Calculations on Cu2GaAlO4 [P-3m1] (+3.6% biaxial strain in the (10-10) plane, other dimensions held) with LDA+U yield an energy relative to the unstrained cell of 39.48 meV/atom and a mean in-plane stress, positive in tension of 15.74 GPa.

With PBE, we obtain for trigonal In2NAs [P3m1, #156] a volume of 23 Å³/atom.

Calculations on tetragonal CdZn4Se5 [I-4m2, #119] with PET-MAD-S 1.6 (machine-learned potential) yield a volume of 24 Å³/atom.

Calculations on cubic MnS [Fm-3m, #225] with LDA (remark: not the ground state) yield a magnetic moment of 2.0 μB/atom.

Calculations on TlInAsI [Fmmm] with LDA yield a formation energy of -0.2 eV/atom.

With r2SCAN, we obtain for Ge2ZnO3 [C2/m] (remark: doubtful) an electron effective mass of 0.66 m_e.

Calculations on fcc Ir [Fm-3m] with r2SCAN yield a density of states within about 0.2 eV of the Fermi level of 0.896 states/eV per atom and a mean Fermi velocity of 8.058 10⁵ m/s.

Calculations on tetragonal Li3SbO4 [I4/mmm, #139] (+2.4% isotropic strain within the (001) plane) with vdW-DF-cx yield an energy relative to the unstrained cell of 9.301 meV/atom and a mean in-plane stress, positive in tension of 6.143 GPa.

With PBEsol, we obtain for a sheet of In6TeS5 (+1.5% uniaxial strain along a shortest lattice vector, other dimensions held) a mean distance to the nearest neighbour of 2.548 Å, a height between the outermost atoms of 5.465 Å, a shortest distance from S to its first shell of neighbours of 2.512 Å and a longest distance from S to its first shell of neighbours of 2.542 Å.

Calculations on trigonal Se [P3221] (-2.4% biaxial strain in the (0001) plane) with r²SCAN+rVV10 (remark: without LO-TO splitting) yield a highest zone-center phonon of 222 cm-1. When unstrained Se (chain-structured selenium, P3121) is measured, the highest zone-centre phonon is 236 cm⁻¹ (powder, Raman spectroscopy).

Calculations on thortveitite-type Mg2As2O7 (+3% isotropic strain within the (010) plane) with PBE yield a lowest optical phonon at the zone centre (negative if imaginary) of -92.87 cm⁻¹.

Calculations on monoclinic KSbSe2 [P2/c, #13] (-3% isotropic strain within the (100) plane) with PET-MAD-S 1.6 (machine-learned potential) yield an energy relative to the unstrained cell of 4.974 meV/atom and a mean in-plane stress, positive in tension of -0.830 GPa.